Simulation summary

We ran DFT-PBE on rhombohedral BiO₃Sc (R3c, #161) and found that its computed energy band gap is 2.9 eV.

When the (112̄0) face of rhombohedral As₂GaIn (R3m, #160) (slab thickness = 4.2 Å) is calculated with DFT-r2SCAN (remark: doubtful: it includes the strain energy of another functional's geometry), the specific surface energy is 0.5 J m⁻².

When trigonal AsGa₂P (P3m1, #156) is calculated with DFT-PBE, the a-axis lattice constant is 3.964 Å, the cell length c is 6.535 Å, the volumetric mass density is 4.580 g/cm³, the mean nearest-neighbour distance is 2.414 Å and the minimum interatomic distance is 2.394 Å.

When the (001) face of orthorhombic O₂Ti (Pnma, #62) (slab thickness = 9.0 Å) is calculated with DFT-PBEsol, the computed energy band gap is 2.6 eV. In experiments on bulk O2Ti (phase not stated), the band gap is 2.9 eV.

When an aluminum dopant on a silicon site in MnP-type NiSi (Pnma, #62) (substitution level 1/16) is calculated with DFT-r2SCAN, the density of states N(E) averaged over approximately EF ± 0.4 eV is 0.252 states/eV per atom.

When a tellurium dopant on an antimony site (site 1 of 5) in trigonal Al₂In₄PSb₅ (P3m1, #156) (substitution level 1/15) is calculated with MACE-MPA-0+D3(BJ) (machine-learned potential), the substitution energy E_sub is -0.3 eV.

We ran DFT-PBEsol on the (110) face of orthorhombic CoGeNiSi (Pmm2, #25) (slab thickness = 8.9 Å) and found that its work function is 4.9 eV.

We ran SevenNet-l3i5 (machine-learned potential) on an oxygen dopant on a nitrogen site in Li3N-type NNa₃ (substitution level 1/8) and found that its substitution energy E_sub is -4.0 eV.

When the (100) face of β-As₂Ni (slab thickness = 4.7 Å) is calculated with DFT-PBEsol, the density of states N(E) averaged over approximately EF ± 0.2 eV is 0.636 states/eV per atom.

We ran SevenNet-0 (machine-learned potential) on cubic F₃HgRb (Pm3̄m, #221) and found that its atomic volume is 20 Å^3/atom. As measured, it has a volume of 17.86 Å³/atom (diffraction).

When a sheet of NbMoReS6 (Cm) (3 layers) is calculated with r2SCAN+D3(BJ)-ATM (remark: doubtful), the E_vac − E_CBM is 4.7 eV.

We ran MS2 on the (001) face of tetragonal HLi₄P (I4₁/a, #88) (slab thickness = 6.0 Å) (remark: doubtful: it includes the strain energy of another functional's geometry) and found that its specific surface energy is 0.7 J m⁻².

When a neutral vacancy on the chlorine sublattice (next to 2 Ca and 2 Sn) in tetragonal Ca₂Cl₃PSn (P4/mmm, #123) (28 atoms per supercell) is calculated with DFT-PBE, the density of states N(E) averaged over approximately EF ± 0.4 eV is 0.124 states/eV per atom.

When B substituting for C (next to 2 Hf and 4 Zr) in HfZr4C2N3 (Cm) (1 in 6) is calculated with DFT-PBE, the a-axis lattice constant is 10.90 Å, the length of lattice vector b is 3.284 Å, the cell length c is 8.048 Å, the ⟨dNN⟩ (dopant site, 6-fold coordination) is 2.334 Å and the change in cell volume per atom is 0.745 %.

We ran DFT-PBEsol on a tin dopant on a silicon site in orthorhombic HfPdSi (Pnma, #62) (substitution level 1/8) and found that its substitution energy E_sub is 1.5 eV.

We ran DFT-HSE06 on a nanosheet of monoclinic Bi₄Sb₂Te₉ (C2/m, #12) (2L) and found that its E_vac − E_CBM is 4.4 eV.

We ran SevenNet-l3i5 (machine-learned potential) on the (112̄0) face of trigonal AlAs₃Ga₂ (P3m1, #156) (slab thickness = 6.1 Å) and found that its specific surface energy is 0.6 J m⁻².

We ran DFT-PBE on hexagonal PRuSc (P6̄2m, #189) and found that its density of states N(E) averaged over approximately EF ± 0.4 eV is 0.377 states/eV per atom.

We ran B3LYP on the (001) face of alpha-cristobalite-like CO₂ (P4₁2₁2, #92) (slab thickness = 12.7 Å) and found that its computed energy band gap is 7.9 eV.

When a sheet of AlScO3 (P3m1) (3 layers) is calculated with PBE+D3(BJ) (remark: doubtful), the work function is 8.7 eV.

When a nanosheet of monoclinic F₆SnZr (P2/c, #13) (2L) is calculated with DFT (LDA), the ionization potential (IP) is 6.6 eV.

When the (110) face of cubic Co₂MnTi (Fm3̄m, #225) (slab thickness = 4.0 Å) is calculated with DFT (LDA), the work function is 4.6 eV.

We ran DFT-PBEsol on a sheet of YCl and found that its work function is 4.7 eV.

We ran DFT-PBEsol on a (010)-oriented slab of Si₄TaW (t_film ≈ 8 Å, surface ∥ parent {001}_tet, As replacing the outermost Si) and found that its work function is 4.8 eV.